Simulation summary

cuprite-type Ag2O, -1.5% biaxial strain in the (001) plane; PET-OMat-S (machine-learned potential); frequency of the lowest Γ-point optical mode (negative values denote imaginary frequencies): 32.50 cm^-1
NiAl5 (R-3c); MACE-MPA-0 (machine-learned potential); frequency of the lowest Γ-point optical mode (negative values denote imaginary frequencies): 42.77 cm^-1
Ta3Co3Ge2Si (P-6); MACE-MPA-0 (machine-learned potential); frequency of the lowest Γ-point optical mode (negative values denote imaginary frequencies): 71.47 cm^-1
Mn3Co2Ni (Cmmm); PET-OMat-S (machine-learned potential); frequency of the lowest Γ-point optical mode (negative values denote imaginary frequencies): 130.4 cm^-1
BiPb2NbO6 (Amm2); MACE-MPA-0 (machine-learned potential); frequency of the lowest Γ-point optical mode (negative values denote imaginary frequencies): 46.76 cm^-1
Pb2NbSnO6 (P4mm); MACE-MPA-0 (machine-learned potential) (remark: doubtful: it relaxed to a cell whose proportions differ from the given one's by over 8%); frequency of the lowest Γ-point optical mode (negative values denote imaginary frequencies): -104.1 cm^-1
InN (F-43m), -3% biaxial strain in the (001) plane; PET-OMat-S (machine-learned potential); frequency of the lowest Γ-point optical mode (negative values denote imaginary frequencies): 441.2 cm^-1
BiSbSe2Te (R3m); PBE+D3(BJ); frequency of the lowest Γ-point optical mode (negative values denote imaginary frequencies): 46.23 cm^-1
wurtzite HgTe (P63mc), -1.5% biaxial strain in the (11-20) plane; DFT (LDA); frequency of the lowest Γ-point optical mode (negative values denote imaginary frequencies): 16.70 cm^-1
Li3Ag (Fm-3m); DFT-PBE; frequency of the lowest Γ-point optical mode (negative values denote imaginary frequencies): 162.8 cm^-1
trigonal Se; MACE-MPA-0+D3(BJ) (machine-learned potential) (remark: doubtful: it relaxed to a cell whose proportions differ from the given one's by over 8%); frequency of the lowest Γ-point optical mode (negative values denote imaginary frequencies): 84.13 cm^-1
KMgSb (P4/nmm), -3% biaxial strain in the (001) plane; PET-OMat-S (machine-learned potential); frequency of the lowest Γ-point optical mode (negative values denote imaginary frequencies): 73.73 cm^-1
Ta2Nb3P5 (P-6m2); PET-OMat-S (machine-learned potential); frequency of the lowest Γ-point optical mode (negative values denote imaginary frequencies): 82.81 cm^-1
RuIrSi4 (P4/mmm); DFT-PBEsol; frequency of the lowest Γ-point optical mode (negative values denote imaginary frequencies): 85.87 cm^-1
ZnSiCS (P3m1), on the lattice of CdSiCS; DFT-PBEsol; frequency of the lowest Γ-point optical mode (negative values denote imaginary frequencies): 130.4 cm^-1
Hg3ZnS2Se2 (P3m1); Stillinger-Weber (force field); frequency of the lowest Γ-point optical mode (negative values denote imaginary frequencies): 35.13 cm^-1
Si3Ge2Sn (P3m1), +2.4% biaxial strain in the (0001) plane; DFT-PBEsol; frequency of the lowest Γ-point optical mode (negative values denote imaginary frequencies): 53.30 cm^-1
CsO (Immm), -1% biaxial strain in the (100) plane; DFT-PBEsol; frequency of the lowest Γ-point optical mode (negative values denote imaginary frequencies): 70.55 cm^-1; ⟨ε∞⟩: 3.312; orientationally averaged refractive index in the long-wavelength limit: 1.820
Mg4CdZnO6 (P2/m), at 12 GPa; DFT-PBEsol; frequency of the lowest Γ-point optical mode (negative values denote imaginary frequencies): 128.0 cm^-1; ⟨ε∞⟩: 3.804; orientationally averaged refractive index in the long-wavelength limit: 1.950
ZrTiPd2Sn2 (P-4m2); PET-MAD-S 1.6 (machine-learned potential); frequency of the lowest Γ-point optical mode (negative values denote imaginary frequencies): 97.64 cm^-1
cubic BaZrO3, +4.5% biaxial strain in the (001) plane, other dimensions held; MACE-MPA-0 (machine-learned potential); frequency of the lowest Γ-point optical mode (negative values denote imaginary frequencies): -117.9 cm^-1
rutile SnO2; rigid-ion Morse (force field); frequency of the lowest Γ-point optical mode (negative values denote imaginary frequencies): 171.4 cm^-1
WSi3O8 (C2/m); PET-OMat-S (machine-learned potential); frequency of the lowest Γ-point optical mode (negative values denote imaginary frequencies): 171.0 cm^-1
TiSi3C4 (P3m1); DFT-PBE; frequency of the lowest Γ-point optical mode (negative values denote imaginary frequencies): 111.2 cm^-1
wurtzite AlAs (P63mc); DFT (r2SCAN); frequency of the lowest Γ-point optical mode (negative values denote imaginary frequencies): 76.77 cm^-1
Ti (P6/mmm), +3% biaxial strain in the (10-10) plane; PET-OMAD-S (machine-learned potential); frequency of the lowest Γ-point optical mode (negative values denote imaginary frequencies): 99.00 cm^-1
cubic PbTiO3 (Pm-3m); SevenNet-0 (machine-learned potential); frequency of the lowest Γ-point optical mode (negative values denote imaginary frequencies): -184.5 cm^-1
W2MoO9 (Cmmm); PET-MAD-S 1.6 (machine-learned potential); frequency of the lowest Γ-point optical mode (negative values denote imaginary frequencies): -352.9 cm^-1
CuPt-ordered InGaSb2; DFT-PBEsol; frequency of the lowest Γ-point optical mode (negative values denote imaginary frequencies): 33.38 cm^-1
Sc2RuFeO6 (R3); SevenNet-0 (machine-learned potential); frequency of the lowest Γ-point optical mode (negative values denote imaginary frequencies): 140.5 cm^-1
NiWO4 (P2/c); DFT (r2SCAN) (remark: not the ground state); frequency of the lowest Γ-point optical mode (negative values denote imaginary frequencies): 96.27 cm^-1
KBe2BO3F2 (R32), at 10 GPa; DFT-PBEsol; frequency of the lowest Γ-point optical mode (negative values denote imaginary frequencies): 158.6 cm^-1; ⟨ε∞⟩: 2.618; orientationally averaged refractive index in the long-wavelength limit: 1.618; birefringence (ne − no): -0.063; vs experimental value: KBe2BO3F2 (R32) at ambient pressure: refractive index = 1.406 (single crystal, at 589.3 nm, along c, oil immersion), size of the birefringence = 0.088 (at 400 nm, optically negative)